DFT results

hexagonal InBi (P6₃/mmc)
functional: PET-OMat-S (machine-learned potential)
V/N: 32.0 Å³ per atom
measured: InBi (P4/nmm): volume 29.88 Å³/atom (diffraction)

cubic Sr₂HfZrO₆ (Fm3̄m)
functional: r2SCAN+rVV10
V/N: 14.0 Å³ per atom

monoclinic Cu₂PbZrTe₄ (Pm)
functional: PET-OMat-S (machine-learned potential)
V/N: 28.0 Å³ per atom

monoclinic Ta₂NbVO₁₀ (Pm), (100) plane strained biaxially by +1%
functional: PET-OMat-S (machine-learned potential)
V/N: 14.1 Å³ per atom

rhombohedral ordered Cd₀.₅Zn₀.₅Te (R3m)
functional: DFT (PBE)
V/N: 32.8 Å³ per atom

trigonal YGa₂Al₃N₆ (P3m1)
functional: DFT (PBE)
V/N: 12.2 Å³ per atom

famatinite Cu₃SbS₄
functional: PET-OMAD-S (machine-learned potential)
V/N: 18.9 Å³ per atom
measured: volume 19.55 Å³/atom (diffraction)

rhombohedral ZnSnO₃ (R3c), (0001) plane strained biaxially by +3%
functional: DFT (PBE)
V/N: 12.1 Å³ per atom

open-framework Si (Si24) (Cmcm)
functional: Tersoff (force field)
V/N: 22.0 Å³ per atom
measured: Si (Fd-3m): volume 20.02 Å³/atom (diffraction)

α-AuO₂F₆
functional: rev-vdW-DF2
remark: doubtful: two programs disagree under rev-vdW-DF2
V/N: 13.0 Å³ per atom
measured: volume 13.06 Å³/atom (diffraction)

trigonal YScAlN₃ (P3m1)
functional: LAK
V/N: 11.6 Å³ per atom

tetragonal ordered CdS₀.₈Te₀.₂ (I4̄m2)
functional: DFT (PBE)
V/N: 27.9 Å³ per atom

In3GaN3As (Amm2)
functional: DFT (PBEsol)
V/N: 17.0 Å³ per atom

orthorhombic Zr₂VRu₃Si₃ (Amm2)
functional: DFT (PBEsol)
V/N: 14.8 Å³ per atom

B2 TiCo (Pm-3m)
functional: DFT (PBE)
V/N: 13.2 Å³ per atom

zinc-blende MgSe
functional: DFT (LDA)
V/N: 25.9 Å³ per atom

CdHgSe2 (P4/mmm), started as P4/mmm
functional: SevenNet-l3i5 (machine-learned potential)
V/N: 24.2 Å³ per atom

monoclinic ordered Hf₀.₂₅Ti₀.₇₅O₂ (Cm)
functional: DFT (PBEsol)
V/N: 12.5 Å³ per atom

hexagonal CaGa₂ (P6/mmm)
functional: PET-OMat-S (machine-learned potential)
remark: doubtful: it relaxed to a cell whose proportions differ from the given one's by over 8%
V/N: 23.7 Å³ per atom

tetragonal ordered Zr₀.₇₅Hf₀.₂₅O₂ (P4/mmm), under 4.5 GPa pressure
functional: DFT (LDA)
V/N: 10.4 Å³ per atom

cubic WP (Fm3̄m)
functional: MACE-MPA-0 (machine-learned potential)
V/N: 15.2 Å³ per atom
measured: WP (Pnma): volume 14.39 Å³/atom (diffraction)

CoNi6Al (P4/mmm)
functional: MACE-MPA-0 (machine-learned potential)
V/N: 11.1 Å³ per atom

tetragonal Ga₃PAs₂ (I4̄m2)
functional: DFT (LDA)
V/N: 21.3 Å³ per atom

rhombohedral Hg₂BiCl (R3m), under 1.5 GPa pressure
functional: PBE+D4
V/N: 29.9 Å³ per atom

B2 MnPd (Pm3̄m)
functional: SCAN
remark: not the ground state
V/N: 15.0 Å³ per atom
measured: volume 15.63 Å³/atom (diffraction)

monoclinic ordered Ge₀.₃₇₅Si₀.₆₂₅ (Cm)
functional: DFT (PBE)
V/N: 21.6 Å³ per atom

Mg5AgAuZn5 (Pm), -0.5% biaxial strain in the (010) plane
functional: DFT (PBEsol)
V/N: 17.6 Å³ per atom

A15 Cr₃Ge
functional: DFT (PBE)
V/N: 12.0 Å³ per atom

CdMg3S3Te (P3m1), -1% biaxial strain in the (0001) plane
functional: DFT (r2SCAN)
V/N: 25.5 Å³ per atom

orthorhombic EuCuAl (Amm2)
functional: PBE+U
V/N: 20.9 Å³ per atom

monoclinic Er₂Co₃Ge₅ (C2/c)
functional: DFT (PBE)
V/N: 16.1 Å³ per atom

monoclinic PdNi₃Si₄ (Pm), +2.4% uniaxial deformation along [001]
functional: DFT (r2SCAN)
V/N: 12.8 Å³ per atom